[SevenNet-l3i5 (machine-learned potential)] Hf2B [#160]: wavenumber of the lowest-lying optical phonon at the Brillouin zone centre (negative if imaginary) = 47.74 1/cm
[r2SCAN] NiMg5 [#123]: bulk resistivity × MFP, c direction = 11.86 10⁻¹⁶ Ω m²
[PBE0-1/3] strontium carbonate (SrCO3) [#160]: wavenumber of the lowest-lying optical phonon at the Brillouin zone centre (negative if imaginary) = 97.73 1/cm
[HSE06] cubic OsBaO3, under an applied pressure of 8 GPa: density of states within about 0.2 eV of the Fermi energy = 0.635 states/eV per atom
[HSE06] Ta3W5 [Cmmm]: theoretical electronic band gap = 0.00 eV
[DD-PBE0+SOC] Sr6HfO8 [Fm-3m]: theoretical Eg^dir = 6.244 eV
[MACE-MPA-0+D3(BJ) (machine-learned potential)] Bi2Ag2Ba2SeS5 [#6]: bulk modulus B = 46 GPa
[SevenNet-l3i5+D3(BJ) (machine-learned potential)] SnGa4Sb2Se [#121]: formation energy per atom = -0.12 eV/atom
[RPA@r2SCAN] SnCoLa2 [#160]: formation energy per atom = -0.25 eV/atom
[PBEsol] Bi2CuBa2Li [#187]: wavenumber of the lowest-lying optical phonon at the Brillouin zone centre (negative if imaginary) = 53.36 1/cm
[r2SCAN+D3(BJ)] beta-gallium(II) sulfide, -2.25% axial strain along [0001] at fixed cross-section: theoretical electronic band gap = 1.77 eV; vs experiment: unstrained GaS (P63/mmc): band gap 2.53 eV
[r2SCAN+rVV10] SrGe2Br3Cl3 [#8] (remark: doubtful: the cells may differ in a second way, such as a distortion that only some of them made, so their differences needn't come from the stated change): formation energy per atom = -1.44 eV/atom
[PBEsol] AlInAsSb [#25]: mean atomic volume = 28.4 Å³ per atom
[r2SCAN] antiperovskite AlLu3C: density of states within about 0.2 eV of the Fermi energy = 0.123 states/eV per atom
[r2SCAN] In4NAs3 [#156], under an applied pressure of 4.5 GPa: density of states within about 0.2 eV of the Fermi energy = 0.069 states/eV per atom
[rVV10] Sn3ZrS7Se [#156]: mean atomic volume = 23.9 Å³ per atom
[PBEsol] AlGa2ScN4 [#166] (remark: without LO-TO splitting): highest-frequency Γ mode without LO–TO splitting = 710 1/cm
[HSE06] Ga5In2P6Sb [#160]: theoretical electronic band gap = 0.64 eV
[HSE06] InZn2 [#63]: theoretical electronic band gap = 0.00 eV
[HSE06] Nb5Ti2 [#166]: density of states within about 0.2 eV of the Fermi energy = 1.024 states/eV per atom
[HSE06] Sr2PtO4 [Cmmm]: mean atomic volume = 16.7 Å³ per atom
[r2SCAN] Ga3In3Co4Mn2 [#139]: total magnetic moment per atom = 0.85 Bohr magnetons per atom
[DD-r2SCANH+SOC] InTe [C2/m]: theoretical Eg^dir = 1.467 eV; vs experiment: InTe (I4/mcm): band gap 0.22 eV (polycrystal, optical absorption)
[MS-B86bl] Co5WTi4 [#123]: density of states within about 0.2 eV of the Fermi energy = 0.696 states/eV per atom, largest local magnetic moment (spin contribution) = 1.220 Bohr magnetons
[PBEsol] Ag2ScSb [#123]: lattice parameter along the a axis = 4.083 Å, lattice constant c = 4.659 Å, ρ_calc = 8.178 g cm⁻³, ⟨dNN⟩ = 2.887 Å
[PET-OMAD-S (machine-learned potential)] Ga2AlBN4 [P-42m]: bulk modulus B = 221 GPa
[PET-MAD-S 1.6 (machine-learned potential)] In2B3P4As [#160]: formation energy per atom = 0.02 eV/atom
[PBEsol+U] FeBaSeO6 [#149]: hole effective mass mh* harmonically averaged over directions = 2.321 m₀, largest local magnetic moment (spin contribution) = 2.090 Bohr magnetons
[r2SCAN] NaYS2 [#10]: ρ_calc = 3.041 g cm⁻³, ⟨dNN⟩ = 2.740 Å, lattice parameter along the a axis = 6.923 Å, cell length b = 3.964 Å, lattice constant c = 7.171 Å, interaxial angle β in the conventional cell = 102.4 °
[HSE06] Rh2LaB2P [#139]: bulk modulus B = 153 GPa
[r2SCAN] Ga3NP2 [Imm2], +0.8% biaxial strain in the (001) plane: mean atomic volume = 17.0 Å³ per atom
[HSE06] AuCaSrSb [#216], under uniaxial strain of +0.75% in the [100] direction: ρ_calc = 6.435 g cm⁻³, ⟨dNN⟩ = 3.328 Å, shortest bond length from Sb to its first coordination sphere = 3.332 Å, first-shell Sb bond distance (max.) = 3.357 Å, average lateral strain = -0.209 %